Calculated properties

Ba4TeSe2S(013) surface (space group #74) (half a layer of Ba termination above Te2SeS, from the bulk band edges) was studied in HSE, where its EA equals 1.68 eV. RbMnCl3·2H2O(001) surface (space group #2) (H termination above Cl, from the bulk band edges) was studied in r2SCAN+U, where its EA equals 1.03 eV. Within HSE, C12H8Cl2FeN4(001) surface (space group #14) (half a layer of H termination above half a layer of H, C, CH, C, Cl, N, H, N, C, C, FeC2, C, C, N, H, N, Cl, C, CH, C, 2 H, 2 H and C, from the bulk band edges) is found to have an EA of 2.78 eV. intermetallic Sr2Sn(100) surface (space group #62) (Sr termination above Sr and 2 Sn, from the bulk band edges) was studied in HSE, where its EA equals 1.76 eV. Within HSE, Sr2NiTeO6(110) surface (space group #225) (2 O termination above Sr2NiTeO2, from the bulk band edges) is found to have an EA of 3.77 eV. Within r2SCAN+rVV10, intermetallic BaMg2Bi2(0001) surface (space group #164) (half a layer of Ba termination above Bi, from the bulk band edges) (remark: The ionisation energy lies outside the usual range, so it may be wrong) is found to have an EA of 0.67 eV. rocksalt SrTe(100) surface (space group #225) (SrTe termination above SrTe, from the bulk band edges) was studied in r2SCAN+rVV10, where its EA equals 2.65 eV. Experiment gives SrTe (Fm-3m) an electron affinity of 2.4 eV (temperature dependence of conductivity and thermionic emission). Within r²SCAN, the (001) surface of Ba2SrO3 (space group Immm) (ending in Ba over O, from the bulk band edges) is found to have an EA of 0.40 eV. Within HSE, the (111) surface of rock-salt CrN (space group Fm-3m) (ending in half a plane of Cr over N, from the bulk band edges) is found to have an EA of 2.63 eV. Within r2SCAN+rVV10, C22H34Co2N2O20(100) surface (space group #2) (O (out of CO) termination above half a layer of H, O, CO, half a layer of H, H, C (out of CO) and C, from the bulk band edges) is found to have an EA of 4.06 eV. La3FeSiS7(10-10) surface (space group #173) (half a layer of Fe termination above S, from the bulk band edges) was studied in HSE, where its EA equals 3.06 eV. Within r2SCAN+rVV10, AgInTeS(110) surface (space group #9) (Te termination above In, from the bulk band edges) is found to have an EA of 4.73 eV. Within r²SCAN, monoclinic Ag2CO3(11-1) surface (Ag termination above 2 O, from the bulk band edges) is found to have an EA of 4.39 eV. The (101) surface of SrRh2F11 (space group I4/mcm) (ending in F over F, from the bulk band edges) was studied in r²SCAN, where its EA equals 7.76 eV. The (10-1) surface plane of titanium sulfide TiS3 (space group #11) (S termination above 2 S, from the bulk band edges) was studied in r2SCAN+rVV10, where its EA equals 4.98 eV. CaSe2O5(011) surface (space group #61) (half a layer of O termination above half a layer of O and Se, from the bulk band edges) was studied in HSE, where its EA equals 2.19 eV. The (010) surface of beta-Sn2P2O7 (space group P-1) (ending in half a plane of O over Sn, from the bulk band edges) was studied in r²SCAN, where its EA equals 3.32 eV. MgGa2TeO6(110) surface (space group #15) (O termination above Ga and O, from the bulk band edges) was studied in r²SCAN, where its EA equals 3.90 eV. Cs3AlGe2O7(110) surface (space group #15) (half a layer of Cs4O2 termination above Ge, from the bulk band edges) was studied in r²SCAN, where its EA equals 0.18 eV. The (001) surface plane of yttrium hafnium oxide Y4Hf3O12 (space group #2) (2 O termination above Hf, from the bulk band edges) was studied in r²SCAN, where its EA equals 2.02 eV. Cu2CdSnSeS3(010) surface (space group #8) (CuS termination above CdSnSeS, from the bulk band edges) was studied in HSE, where its EA equals 5.20 eV. The (001) surface plane of hafnium titanium oxide Hf3TiO8 (space group #121) (2 O termination above 2 Hf, from the bulk band edges) was studied in r²SCAN, where its EA equals 4.23 eV. Within r2SCAN+U, the (100) surface plane of scandium vanadium oxide Sc2V2O7 (space group #2) (half a layer of O termination above O and V, from the bulk band edges) is found to have an EA of 5.03 eV. Within HSE, the (1-10) surface of BaBi6O4(PO4)4 (space group P-1) (ending in Bi over O, from the bulk band edges) is found to have an EA of 2.23 eV. The (100) surface plane of strontium copper sulfide SrCu2S2 (space group #62) (Cu termination above Cu and S, from the bulk band edges) was studied in r²SCAN, where its EA equals 3.62 eV. Within r²SCAN, the (112) surface of CsSbClF3 (space group I-42m) (ending in half a plane of Cl over Cs, from the bulk band edges) is found to have an EA of 1.89 eV. Within r²SCAN, rocksalt TmN(210) surface (TmN termination above TmN, from the bulk band edges) (remark: 4f levels left out) is found to have an EA of 2.99 eV. The (001) surface plane of rubidium chromium iodide RbCrI3 (space group #15) (I termination above Cr, from the bulk band edges) was studied in HSE, where its EA equals 4.17 eV. The (11-2) surface plane of copper gallium aluminum selenide Cu3GaAl2Se6 (space group #5) (3 Cu termination above 3 Se, 3 Cu, 3 Se and 3 Al, from the bulk band edges) was studied in HSE, where its EA equals 3.81 eV. Within HSE, the (010) surface plane of magnesium nickel oxide MgNiO3 (space group #62) (O termination above Ni, from the bulk band edges) is found to have an EA of 7.44 eV. The (110) surface of MnTi2O4 (space group I41/a) (ending in O over Ti2O2, from the bulk band edges) was studied in HSE, where its EA equals 2.56 eV. intermetallic Ba2Mg12Sn7(0001) surface (space group #147) (BaMg6Sn3 termination above Sn, from the bulk band edges) was studied in r²SCAN, where its EA equals 3.36 eV.